Calculated properties

1. PtNbSe4 (space group No. 10), at 1 gigapascals: LDA near-Fermi-level density of states (DOS, window half-width ≈ 0.2 eV) 0.631 states/eV per atom
2. NiAs-type MnSe (space group No. 194): LDA (remark: without LO-TO splitting) top zone-centre optical mode 198 1/cm
3. SnGeSeTe (space group Pm), +1.8% shear strain between [100] and [010]: LDA (remark: doubtful: the gap is so narrow that the bands may be inverted) direction-averaged hole mass m_h (harmonic mean) 0.258 m_0
4. Al3In3Ag2Co2 (space group No. 6): vdW-DF-C09 (remark: doubtful) near-Fermi-level density of states (DOS, window half-width ≈ 0.2 eV) 0.335 states/eV per atom
5. TaScLa2O7 (space group No. 65): MACE-MPA-0 (machine-learned potential) formation energy from the elements -3.35 eV atom⁻¹
6. NbAlO4 (space group No. 4): PBE average volume per atom 10.0 A^3/atom
7. Mg3CdZn4O8 (space group Pm), +4.5% shear strain between [001] and [010]: HSE06 calculated minimum vertical band gap 2.800 eV
8. SiO2 (space group No. 180), [0001] axis strained by +3%, remaining dimensions unchanged: PBEsol calculated minimum vertical band gap 5.418 eV [experimental value: unstrained SiO2 (P42/mnm): optical gap 8.75 eV (single crystal, 290 K, optical absorption threshold)]